Calculated properties

trigonal NbHfSi$_{2}$C$_{4}$ in P3m1 by HSE06 hybrid DFT (remark: doubtful: it includes the strain energy of another functional's geometry) -> formation energy -0.05 eV per atom
trigonal In$_{3}$Ni$_{2}$ in P-3m1, uniaxial [0001] strain of -1.2% by CHGNet 0.3.0 (machine-learned potential) -> volume 18.1 Å³ per atom; vs experimental value: unstrained In3Ni2 (P-3m1): volume = 17.65 Å³/atom (diffraction)
rhombohedral SbNiF$_{6}$ in R-3, at 3 GPa by r2SCAN meta-GGA -> density of states within about 0.2 eV of the Fermi level 0.245 states/eV per atom, spin polarisation near the Fermi level -80.07 %, largest spin moment on one atom 1.660 μB
RhNi3Ag2 in Amm2 by HISS -> density of states within about 0.2 eV of the Fermi level 0.223 states/eV per atom, spin polarisation near the Fermi level -15.76 %, largest spin moment on one atom 0.966 μB
tetragonal Ni$_{4}$Co$_{5}$ in I4/mmm by PET-OMat-S (machine-learned potential) -> formation energy -0.01 eV per atom
orthorhombic MoV$_{2}$O$_{8}$ in Cmm2, biaxial ε$_{∥}$ = +2%, (010) plane by r2SCAN meta-GGA -> theoretical band gap 1.18 eV
fergusonite yttrium niobate, -2.25% biaxial strain parallel to (010), zero out-of-plane strain by CHGNet 0.3.0 (machine-learned potential) -> energy relative to the unstrained cell 14.38 meV/atom, mean in-plane stress, positive in tension -8.281 GPa
Ca2Fe2N3 in C2/m, -1.6% uniaxial strain along [010] by PBEsol+DMFT -> largest lasting moment of a d shell in the paramagnet 1.027 μB, largest instantaneous moment of a d shell 2.172 μB, mass enhancement of the quasiparticles 2.119
orthorhombic CoFeSi in Pnma, biaxial ε$_{∥}$ = +2.4%, (010) plane by r2SCAN meta-GGA -> density of states within about 0.4 eV of the Fermi level 0.676 states/eV per atom, spin polarisation near the Fermi level -47.51 %, largest spin moment on one atom 2.336 μB
cubic perovskite VBaO$_{3}$, +3% uniaxial deformation along [111], cell otherwise fixed by DFT (PBEsol) (remark: doubtful) -> magnetic moment 0.06 μB per atom
trigonal Cr$_{2}$FeSrO$_{8}$ in P-3m1 by HSE06 hybrid DFT (remark: doubtful: it includes the strain energy of another functional's geometry) -> formation energy -1.83 eV per atom
trigonal lithium hexafluorogermanate in P321 by PET-MAD-S 1.6 (machine-learned potential) -> formation energy -2.98 eV per atom
rhombohedral SnGa$_{6}$Pd$_{8}$Ge in R3, biaxial ε$_{∥}$ = +0.5%, (0001) plane by r2SCAN meta-GGA -> density of states within about 0.4 eV of the Fermi level 0.205 states/eV per atom, energy relative to the unstrained cell 0.485 meV/atom, mean in-plane stress, positive in tension 1.047 GPa
rhombohedral Ce$_{2}$SeH$_{4}$ in R-3m by HSE06 hybrid DFT -> magnetic moment 0.29 μB per atom
Sc2BC2 in I4/mmm, +1.5% biaxial strain in the (001) plane by DFT (PBEsol) -> lowest optical phonon at the zone centre (negative if imaginary) 205.9 cm⁻¹
cubic NiZr$_{3}$ in Pm-3n by DFT-LDA -> density of states within about 0.2 eV of the Fermi level 1.336 states/eV per atom
orthorhombic Sn$_{2}$Pt$_{5}$Ag$_{5}$ in Pmmm by MS-B86bl (remark: doubtful: it includes the strain energy of another functional's geometry) -> formation energy -0.12 eV per atom
Ag2IrI6 in R-3 by rVV10 -> lowest optical phonon at the zone centre (negative if imaginary) 32.14 cm⁻¹
trigonal BiPbTe$_{3}$ in P-31m by rev-vdW-DF2 -> theoretical band gap 0.00 eV
monoclinic CrTeBr in C2/m by DFT-LDA (remark: doubtful: the gap is so narrow that the bands may be inverted) -> electron effective mass 0.51 electron masses
rock-salt germanium monoselenide in Fm-3m by DFT (PBEsol) -> formation energy -0.24 eV per atom; vs experimental value: GeSe (Pnma): formation enthalpy = -50.3 kJ/mol (298.15 K)
triclinic C$_{3}$H$_{5}$NTe$_{2}$ in P-1, at 4 GPa by r²SCAN+D3(BJ) -> theoretical smallest direct gap 1.384 eV
rhombohedral Ga$_{5}$In$_{2}$P$_{6}$Sb in R3m, +2.25% biaxial strain parallel to (0001), zero out-of-plane strain by PET-OMAD-S (machine-learned potential) -> energy relative to the unstrained cell 11.03 meV/atom, mean in-plane stress, positive in tension 3.313 GPa
tetragonal In$_{2}$GeTe in I-42d by r²SCAN+D3(BJ) -> theoretical band gap 0.25 eV
rhombohedral SnCdMg$_{3}$O$_{6}$ in R3m by MS-B86bl (remark: doubtful: it includes the strain energy of another functional's geometry) -> formation energy -1.69 eV per atom
tetragonal NiTi$_{4}$ in I4/m by r2SCAN meta-GGA -> density 5.366 g/cm³, mean distance to the nearest neighbour 2.615 Å, lattice constant a 7.116 Å, lattice constant c 3.058 Å, mean distance from the Ni site to its 8 nearest neighbours 2.615 Å
trigonal Mg$_{2}$PbSnSe$_{2}$Te$_{2}$ in P3m1, biaxial ε$_{∥}$ = -3%, (0001) plane by DFT (PBEsol) -> electron effective mass 0.38 electron masses
triclinic C$_{4}$H$_{5}$N$_{3}$O$_{2}$ in P1 by sX-LDA -> theoretical smallest direct gap 2.916 eV
Pb3ZnSSe3 in Cm by SG4 -> hole mass (harmonic mean over directions) 0.296 m_e
ScTaO4 in P1 by r2SCAN meta-GGA -> volume 11.8 Å³ per atom
rhombohedral CuGdSTe in R-3m by HSE06 hybrid DFT (remark: doubtful: it includes the strain energy of another functional's geometry) -> formation energy -1.32 eV per atom
4H-elemental silver, uniaxial [0001] strain of -1% by DFT (PBEsol) (remark: doubtful: the k-mesh, or the interpolation on it, may be too coarse) -> energy relative to the unstrained cell 0.810 meV/atom, uniaxial stress, positive in tension -1.648 GPa